Computed values

[PBEsol] MgSnAs2 (R3m) (remark: doubtful): density of states within about 0.2 eV of the Fermi level = 0.074 states/eV per atom
[MACE-MPA-0+D3(BJ) (machine-learned potential)] ScGa3O6 (Cm): formation energy = -2.50 eV per atom
[PW91] rock-salt hafnium mononitride: volume = 11.7 Å³ per atom; vs measured: volume 11.53 Å³/atom (diffraction)
[PET-MAD-S 1.6 (machine-learned potential)] Li4AgF5 (R-3m) (remark: without LO-TO splitting): highest zone-center phonon = 611 cm⁻¹
[PBEsol] γ-MoC (P-6m2): volume = 10.1 Å³ per atom
[r2SCAN] ordered Mg0.5Cd0.5WO4 (P2), uniaxial strain ε = +1.2% along [001] (remark: doubtful): longest distance from Mg to its first shell of neighbours = 2.203 Å
[PBE] CuAl (P3m1): density of states within about 0.2 eV of the Fermi level = 0.310 states/eV per atom, mean Fermi velocity = 7.285 10⁵ m/s
[PBE] Ba2LaSbO6 (R-3): formation energy = -2.59 eV per atom
[PBEsol] hafnium germanate (I41/a): lattice constant a = 4.853 Å, lattice constant c = 10.48 Å, density = 8.478 g/cm³, mean distance to the nearest neighbour = 1.838 Å; vs measured: a = 4.862, c = 10.497 Å
[LDA] IrNi3 (R-3m) (remark: doubtful: it includes the strain energy of another functional's geometry): formation energy = 0.14 eV per atom
[PBE] TiTaO4 (I-4m2), -2% uniaxial strain along [100]: density of states within about 0.2 eV of the Fermi level = 0.593 states/eV per atom, spin polarisation near the Fermi level = 86.75 %, largest spin moment on one atom = 0.668 μB, energy relative to the unstrained cell = 0.836 meV/atom, uniaxial stress, positive in tension = -2.974 GPa
[PBEsol] Hg2AsI (R3m): density of states within about 0.2 eV of the Fermi level = 0.092 states/eV per atom